{"formula": "Rb4HfS4", "sg": "P-421c", "xc": "GGA-PBE", "calculated band gap [eV]": 2.86}
{"formula": "P₂O₂F₄", "sg": "P1", "xc": "HSE", "calculated band gap [eV]": 6.70}
{"formula": "Mg(ClO₄)₂·2H₂O", "sg": "C2/m", "xc": "DD-r²SCANH", "calculated band gap [eV]": 10.81}
{"formula": "NaGaTe₂", "sg": "I4/mcm", "xc": "HSE", "calculated band gap [eV]": 0.86}
{"formula": "PbPtCl₆", "sg": "R3̄m", "xc": "DD-r²SCANH with spin-orbit coupling", "calculated band gap [eV]": 3.10}
{"formula": "LiAs₅O₁₂", "sg": "Cm", "xc": "r²SCANh", "calculated band gap [eV]": 4.18}
{"formula": "CaGeB₃", "sg": "C2/m", "xc": "GGA-PBE", "calculated band gap [eV]": 0.00}
{"formula": "Tl2HgTiSe4", "sg": "I-42m", "xc": "HSE", "calculated band gap [eV]": 1.60}
{"formula": "SrEr2O4", "sg": "Pnma", "xc": "HSE", "remark": "4f levels left out", "calculated band gap [eV]": 5.35}
{"formula": "Ti₂CuN", "sg": "P6₃/mmc", "xc": "r²SCAN", "calculated band gap [eV]": 0.00}
{"formula": "Tl₅Hf₂F₁₃", "sg": "C2/m", "xc": "GGA-PBE", "calculated band gap [eV]": 4.71}
{"formula": "LiTaPt₂", "sg": "C2/m", "xc": "r²SCAN", "calculated band gap [eV]": 0.00}
{"formula": "RbKMnCl5", "sg": "P4/mmm", "xc": "r²SCAN+U", "calculated band gap [eV]": 1.17}
{"formula": "Sr(IO₃)₂", "sg": "P3̄c1", "xc": "HSE", "calculated band gap [eV]": 5.31}
{"formula": "RbAuSe", "sg": "Pmma", "xc": "r²SCAN", "calculated band gap [eV]": 1.90}
{"formula": "Ca6YPt3", "sg": "P63mc", "xc": "GGA-PBE", "calculated band gap [eV]": 0.00}
{"formula": "Tl₂TeCl₆", "sg": "Fm3̄m", "xc": "HSE", "calculated band gap [eV]": 3.10}
{"formula": "BaAg₂SnSe₄", "sg": "I222", "xc": "HSE", "calculated band gap [eV]": 0.86, "experiment": "band gap = 1.42 eV (298 K, diffuse reflectance)"}
{"formula": "LiYZrO4", "sg": "Pmc21", "xc": "HSE", "calculated band gap [eV]": 5.71}
{"formula": "Sr₂LuTaO₆", "sg": "Fm3̄m", "xc": "r²SCANh", "calculated band gap [eV]": 4.96}
{"formula": "LiBiF6", "sg": "P42/m", "xc": "HSE", "calculated band gap [eV]": 5.39}
{"formula": "KMoF₄", "sg": "P2₁", "xc": "HSE", "calculated band gap [eV]": 4.35}
{"formula": "filled β-cristobalite-type CsTaN₂", "xc": "GGA-PBE", "calculated band gap [eV]": 2.14, "experiment": "band gap = 2.2 eV (powder, diffuse reflectance)"}
{"formula": "ordered SrBr₀.₅Cl₁.₅", "sg": "Pn3̄m", "xc": "r²SCAN+rVV10", "calculated band gap [eV]": 5.50}
{"formula": "Zr₂TiCu₃", "sg": "P6₃/mmc", "xc": "GGA-PBEsol", "calculated band gap [eV]": 0.00}
{"formula": "CsLu₃O₅", "sg": "C2/m", "xc": "r²SCANh", "calculated band gap [eV]": 3.61}
{"formula": "La₃Ac₃Sb₂Se₆", "sg": "R3", "xc": "r²SCAN+rVV10", "calculated band gap [eV]": 0.94}
{"formula": "VBO₄", "sg": "I4̄", "xc": "HSE", "calculated band gap [eV]": 4.50}
{"formula": "Ta₄VC₅", "sg": "I4/m", "xc": "r²SCAN+rVV10", "calculated band gap [eV]": 0.00}
{"formula": "LaVC₂", "sg": "P6₃/mmc", "case": "non-spin-polarized", "xc": "r²SCAN", "calculated band gap [eV]": 0.00}
{"formula": "Sb₂SeS₂", "sg": "Cm", "xc": "HSE", "calculated band gap [eV]": 1.51, "experiment": "Sb2SeS2 (alloy, Pnma): band gap = 1.42 eV (film, optical transmission)"}
{"formula": "Cs₂V₅O₁₃", "sg": "I4mm", "xc": "r²SCAN+U", "calculated band gap [eV]": 1.46}